First-principles data

Compound	Symmetry	System	Functional	Remark	Result	observed
fluorite-type Al2Cu	Fm-3m, #225	neutral Al-on-Cu antisite defect, Al-rich limit, 24-atom supercell	vdW-DF-C09	doubtful: it includes the strain energy of another functional's geometry	formation energy 0.85 eV	-
Na5NiSO2	P4/mmm, #123	neutral Ni-site vacancy, 36-atom supercell, elemental reference states	GGA-PBEsol	-	formation energy 1.48 eV	-
C14 SrMg2 (10-10) surface	-	film 5.6 angstroms in thickness	WC	-	density of states within about 0.2 eV of the Fermi level 0.819 states/eV per atom	-
Cs4Au6S5	P31m	-	GGA-PBEsol	-	lattice constant a 10.24 Å; lattice constant c 5.327 Å	a = 10.243 Å (single crystal, single-crystal X-ray diffraction)
ordered HfGe0.5Si0.5O4	I-4, #82	-	GGA-PBEsol	doubtful	hole mass (harmonic mean over directions) 1.421 m_e	-
ordered W0.75Mo0.25Ge0.25Si1.75	Pm, #6	-	WC	-	density of states within about 0.4 eV of the Fermi level 0.141 states/eV per atom	-
TiTaC2 (110) surface	P4/mmm, #123	film 4.4 angstroms in thickness	r²SCAN	-	density of states within about 0.2 eV of the Fermi level 0.329 states/eV per atom	-
InTe	P63/mmc, #194	As at the Te position, 6.25% As substitution	PBE+D3(BJ)	-	lattice constant a 4.313 Å; lattice constant c 17.41 Å; mean distance from the doped site to its 3 nearest neighbours 2.636 Å; change in volume per atom -1.055 %	-
Ca	-	(110)-cut slab, approximately 14 Å thick, with Mg on the outermost Ca sites	GGA-PBEsol	-	work function 3.37 eV	-
B3 MgS	-	-	TPSS	-	theoretical band gap 3.60 eV	-
D0a MoNi3	-	-	GGA-PBE	-	density of states within about 0.2 eV of the Fermi level 0.815 states/eV per atom	-
Ge-I	-	-	GGA-PBE	-	volume 23.9 Å³/atom	volume 22.64 Å³/atom (298 K, diffraction)